Sc5Sn (space group Cmmm), (010) surface / r2SCAN meta-GGA (remark: on the Sc side of (010), with the saddle 4.07 eV below the gas) / kinetic barrier to dissociative adsorption of N$_{2}$ gas with the r2SCAN meta-GGA 0.00 eV
Ba4 Li1 Mo2 N7 (space group P2/c), (11-1) surface / r2SCAN meta-GGA (remark: may be polar) / specific surface energy 0.89 J m⁻²
Hf1 Te3 Tl2 (space group P2$_{1}$/m) / r2SCAN meta-GGA / mean atomic volume 34.2 Å³ per atom
Co2 Fe1 Lu2 (space group Immm) / r2SCAN meta-GGA / incompressibility 106 GPa
Ag(C$_{4}$H$_{6}$N$_{2}$S)(NO$_{3}$) (space group P2$_{1}$) / r²SCAN+rVV10 / incompressibility 19 GPa
Al1 Ge1 Po1 (space group P-3m1) / r²SCAN+rVV10 / mean atomic volume 31.2 Å³ per atom
Al7 N8 Y1 (space group Cm), Ca incorporated on the Y sublattice / the study of a defect (r²SCAN, along one configuration coordinate) / full width at half height of the defect luminescence band at room temperature 0.57 eV / Huang–Rhys parameter S of the defect center 10.1
Ga1 Mn5 (space group Cmmm) / r2SCAN meta-GGA / density ρ 6.51 g/cm3 / decomposition energy (negative if stable) 16 meV per atom / E$_{coh}$ per atom 3.26 eV per atom / density of states at the Fermi level 0.51 per eV per atom
Cd1 Na2 Se4 Sn1 (space group I-42m), (001) surface / r²SCAN+rVV10 (remark: may be polar) / specific surface energy 0.95 J m⁻²
Fe2 Ge1 O5 (space group P-1) / r²SCAN+U / total magnetic moment per atom 0.00 μB per atom
alpha-germanium telluride / HSE06 with spin-orbit coupling / theoretical energy band gap 0.60 eV; vs measured: optical gap 0.5 eV
Dy3 Mo1 O7 (space group C222$_{1}$) / r2SCAN meta-GGA / density ρ 8.05 g/cm3 / decomposition energy (negative if stable) 39 meV per atom
Cl6 Ir1 Ni1 (space group P-31c) / HSE06 hybrid DFT / theoretical energy band gap 0.46 eV
SrPdSi (space group P213), (502) surface / r2SCAN meta-GGA / specific surface energy 1.09 J m⁻²
CaCu5-type YCu$_{5}$ (space group P6/mmm) / r2SCAN meta-GGA / E$_{form}$ -0.19 eV per atom
Ti2MoC3 (space group Pnma) / r2SCAN meta-GGA / total magnetic moment per atom 0.00 μB per atom
La2P4O13 (space group C2221) / an estimate of Ce³⁺'s light (PBEsol ΔSCF and a learned potential's force constants) / predicted Stokes shift ΔS of the Ce³⁺ activator 0.12 eV / estimated FWHM of each of the two Ce³⁺ emission bands at room temperature 149 meV
Al1 C1 O1 Sc1 (space group P6$_{3}$mc), (10-10) surface / r²SCAN+rVV10 / E$_{vac}$ − E$_{VBM}$ 4.17 eV
S1 Sc2 Zn1 (space group Cmcm) / r²SCAN+rVV10 / E$_{form}$ -1.26 eV per atom
Fe1 Mn2 O6 W1 (space group P1) / r²SCAN+U / total magnetic moment per atom 0.00 μB per atom
Al2 Ca1 O7 Sb2 (space group R32), (10-11) surface / r²SCAN+rVV10 (remark: edges about 0.8 eV deeper on a face of like energy) / E$_{vac}$ − E$_{CBM}$ (semilocal DFT) 2.22 eV / ionisation energy I at the semilocal level 5.80 eV
Bi1 In27 P26 (space group F-43m) / r²SCAN with spin-orbit coupling / r2SCAN spin splitting at the valence band maximum 0.000 meV / r2SCAN spin splitting at the conduction band minimum 0.000 meV / linear-in-k spin-splitting parameter of the conduction band edge from r²SCAN 0.00 eV Å / proportion of Rashba-type spin texture at the CB edge calculated with r²SCAN 0.00 % / valley splitting at the valence band maximum (r2SCAN) 0.000 meV
ScTaO4 (space group Cmc21) / r2SCAN meta-GGA / density ρ 6.35 g/cm3 / decomposition energy (negative if stable) 146 meV per atom / E$_{coh}$ per atom 7.23 eV per atom
Sb9 V6 Zr2 (space group P4/nmm) / r2SCAN meta-GGA / shear modulus of elasticity 57 GPa / Young modulus 139 GPa